Simulation summary

compound  symmetry  case  functional  calculated bandgap [eV]  experiment
rhombohedral Mg4Zn2In  R-3m, #166  -  HSE06  0.00  -
tetragonal CaYS2  P4/mmm, #123  -  HSE06  0.00  -
hexagonal Sc2Se  P63/mmc, #194  -  rMS-RPBEl  0.00  -
LaNbO4  P2/c  -  DD-r2SCANH  5.58  LaNbO4 (monoclinic fergusonite, C2/c): band gap 4.35 eV (powder, UV-vis diffuse reflectance)
orthorhombic FeC4O4  Ibam, #72  -  PBEsol  2.16  -
rhombohedral yttrium orthochromite  R-3c, #167  on the lattice of LaCrO3  PBEsol+SOC  0.94  -
monoclinic Zn3Al3SbAs2Se3  Cm, #8  -  DSH  2.19  -
Mg2Cd3Te5  R3m  -3% biaxial strain in the (10-10) plane, other dimensions held  HSE06  2.12  Cd0.6Mg0.4Te (alloy, F-43m): band gap 2.35 eV (film, 5 K)
BaSr3Zn2  P4mm  -  WC  0.00  -
trigonal VTa4NbC6  P3m1, #156  -  HSE06  0.00  -
monoclinic In5PN2Sb2  C2/m, #12  -  HSE06  0.00  -
orthorhombic ordered RhCd0.5Hg1.5  Cmmm, #65  +3% uniaxial strain along [010], other dimensions held  HSE06  0.00  -
Al5P3NSb  R3m  -  r2SCAN+SOC  0.00  -
MgH4O2BrCl  Cm  -  HSE06  5.63  -
orthorhombic ordered Ta0.5Nb1.5Ni  Amm2, #38  -0.8% biaxial strain in the (100) plane  PBEsol  0.00  -
orthorhombic Pb2OFBr  Cmme, #67  -  MS1  2.57  -